formula	space group	case	functional	result	lab value
orthorhombic ZrTaW2Si8	C222	-	DFT-r2SCAN	calculated band gap 0.00 eV	-
Ba2SnZrO6	P4/mmm	-	PBEsol+U	calculated band gap 2.38 eV	BaZr0.5Sn0.5O3 (alloy, Pm-3m): band gap = 4.2 eV (UV-vis diffuse reflectance at room temperature)
rhombohedral ordered Mg0.2Zn0.8Se	R3m	-	PET-OMat-S (machine-learned potential)	bulk modulus 53 GPa	-
hexagonal WNb2CN2	P-6m2	-	MACE-MPA-0 (machine-learned potential)	elastic constant C44 85.11 GPa; Poisson's ratio (Hill average) 0.337; longitudinal speed of sound in a polycrystal 6.505 km/s; transverse speed of sound in a polycrystal 3.226 km/s; elastic Debye temperature 488.7 K	-
Nb2WMoO8	C2/m	+0.8% biaxial strain in the (100) plane	RPBE	net magnetic moment 0.07 μB/atom	-
monoclinic ordered Hf0.5Zr0.5Se2	P2_1/m	-	HSE06@PBE	calculated band gap 1.63 eV	-
trigonal YAlN2	P3m1	-2.4% biaxial strain in the (0001) plane	DFT-PBEsol	lattice constant a 3.364 Å; lattice constant c 11.16 Å; density 4.371 g/cm³; mean distance to the nearest neighbour 1.995 Å; shortest distance from Al to its first shell of neighbours 1.873 Å; longest distance from Al to its first shell of neighbours 2.013 Å	-
tetragonal KLaSn2O6	P4/mmm	+1.5% biaxial strain in the (001) plane	DFT-PBE	strain normal to the (001) plane -0.853 %	-